Q: What does RPBE give for TaGe2 (space group P6222)?
A: The atomic volume is 17 Å³ per atom.
In the lab, it shows a volume of 15.79 Å³/atom (diffraction).

Task: estimate the HSE06@PBE result for the (11-20) facet of ordered MgS0.5Se0.5 (space group R3m, #160) (t_film = 14.2 Å).
Answer: calculated direct gap Eg,dir 3.919 eV

Task: estimate the DFT-PBEsol result for the (10-10) surface of hcp Hf (space group P63/mmc) (8.2 Å film).
Answer: average nearest-neighbor distance 3.024 angstrom, distance between the top and bottom atomic planes of the slab 6.164 angstrom and shortest nearest-neighbor distance 3.022 angstrom

Task: estimate the LDA+U result for 2H-BaMnO3 (space group P6_3/mmc, #194) (remark: not the ground state).
Answer: largest atomic spin magnetic moment 2.946 μB
Experimentally, it has an ordered moment of 1.31 μB (for Mn, 1.7 K, neutron powder diffraction).

Q: What does rev-vdW-DF2 give for Y substituting for Lu in LuH2 (space group I4/mmm) (under -2% of biaxial strain in the (001) plane, 1 in 8)?
A: The density of electronic states g(E) within roughly 0.4 eV on either side of the Fermi level is 0.196 states/eV per atom.

Task: estimate the DFT-r2SCAN result for a neutral W monovacancy (next to 3 Ge and 7 Si) in W3GeSi5 (space group Fmm2, #42) (27-atom supercell).
Answer: density of electronic states g(E) within roughly 0.4 eV on either side of the Fermi level 0.151 states/eV per atom

Q: What does DFT-r2SCAN give for neutral antisite As on the B sublattice in a sheet of BAs (32-atom supercell) (remark: doubtful)?
A: The conduction band minimum below the vacuum level is 4.1 eV.

Q: What does PW91 give for ordered Hg0.375Zn0.625Se (space group Pm, #6)?
A: The formation energy is -0.5 eV/atom.